Task: estimate the r²SCANh result for the lithium iodide LiI (space group No. 225) (remark: without LO-TO splitting).
Answer: highest zone-center phonon 122 cm-1
In the lab, LiI (Fm-3m) shows a highest zone-centre phonon of 144 cm⁻¹ (film, far-infrared transmission).

Task: estimate the r²SCAN+U result for the titanium tantalum oxide Ti3TaO8 (space group No. 3) (remark: has imaginary modes; without LO-TO splitting).
Answer: highest zone-center phonon 827 cm-1

Q: What does r2SCAN give for eta-carbide Mo3Co3C (remark: without LO-TO splitting)?
A: The highest zone-center phonon is 658 cm-1.

Task: estimate the r²SCAN+U result for Sr2MnWO6 (space group P21/c) (remark: without LO-TO splitting).
Answer: highest zone-center phonon 815 cm-1
Experimentally, Sr2MnWO6 (P21/c) has a highest zone-centre phonon of 830 cm⁻¹ (powder, Raman).

Task: estimate the MS2 result for rock-salt SnTe (remark: without LO-TO splitting).
Answer: highest zone-center phonon 29 cm-1
When it is measured, the zone-centre TO phonon is 3.2 meV (rock salt, 4 K).

Q: What does r2SCAN give for Co3InN (space group Pm-3m) (remark: without LO-TO splitting)?
A: The highest zone-center phonon is 550 cm-1.

Task: estimate the r2SCAN result for the Nb-Co compound Nb2Co7 (space group No. 69) (remark: without LO-TO splitting).
Answer: highest zone-center phonon 383 cm-1

Task: estimate the r²SCAN+rVV10 result for the lead bismuth telluride PbBi6Te10 (space group No. 166) (remark: without LO-TO splitting).
Answer: highest zone-center phonon 145 cm-1